{"compound": "intermetallic Lu₂Au₂Cd", "space_group": "P4/mbm, tetragonal", "system": "no spin", "method": "r²SCAN", "K0 [GPa]": 94}
{"compound": "TiP₂O₆", "space_group": "R-3, rhombohedral", "method": "G0W0 with the Bethe-Salpeter equation (from r2SCAN)", "calculated optical bandgap at the G0W0/BSE level [eV]": 4.09, "lowest zero-momentum exciton energy EX (G0W0/BSE) [eV]": 4.13, "calculated exciton binding energy Eb accounted for in the optical band gap [eV]": 0.61}
{"compound": "Fe2Cr2O5F3", "space_group": "Amm2", "system": "double counting: following, kelvin: 600", "method": "PBEsol+DMFT at 600 K", "share of the density of states projected onto magnetic ions at the poorer edge of that gap [%]": 0.0}
{"compound": "gadolinium oxyselenide", "space_group": "P-3m1, trigonal", "method": "HSE", "net magnetic moment μ [μ_B/atom]": 0.00}
{"compound": "lead gallium telluride (PbGa₂Te₄)", "space_group": "I422, tetragonal", "method": "r²SCAN", "density ρ [g/cm3]": 6.25, "E_compound − E_competing phases [meV per atom]": 31}
{"compound": "cesium magnesium fluoride (Cs₃Mg₂F₇)", "space_group": "I4/mmm, tetragonal", "method": "HSE", "calculated band gap [eV]": 8.61}
{"compound": "rubidium potassium lutetium fluoride (Rb₂KLuF₆)", "space_group": "Fm-3m, cubic", "method": "r²SCAN", "mean atomic volume [Å^3/atom]": 19.8}
{"compound": "cesium gadolinium oxide (CsGdO₂)", "space_group": "R-3m, rhombohedral", "method": "r²SCAN", "net magnetic moment μ [μ_B/atom]": 0.00}
{"compound": "intermetallic Mn₂Ni₃RuGa₂", "space_group": "R3m, rhombohedral", "method": "r²SCAN", "K0 [GPa]": 175}
{"compound": "PtSBr", "space_group": "C2/m, monoclinic", "method": "HSE06+D3", "mean atomic volume [Å^3/atom]": 22.3}
{"compound": "CuSr₂O₂F₂", "space_group": "I4/mmm, tetragonal", "method": "r²SCAN", "net magnetic moment μ [μ_B/atom]": 0.00}
{"compound": "calcium copper phosphide (CaCuP)", "space_group": "P6₃/mmc, hexagonal", "method": "HSEsol", "mean atomic volume [Å^3/atom]": 18.0}
{"compound": "lutetium tin bromide (Lu₂SnBr₈)", "space_group": "C2/m, monoclinic", "method": "optB86b-vdW", "density ρ [g/cm3]": 5.02, "E_compound − E_competing phases [meV per atom]": 44}
{"compound": "intermetallic V₃Al(100) surface", "space_group": "Pm-3m, cubic", "method": "r²SCAN", "surface formation energy [J/m2]": 2.30}
{"compound": "wolframite indium tantalate", "space_group": "P2/c, monoclinic", "method": "r²SCAN", "mean atomic volume [Å^3/atom]": 12.1, "measured": "volume = 11.98 Å³/atom (diffraction)"}
{"compound": "Cu₄Sc₃Si₂B₂", "space_group": "Immm, orthorhombic", "method": "r²SCAN", "mean atomic volume [Å^3/atom]": 13.4}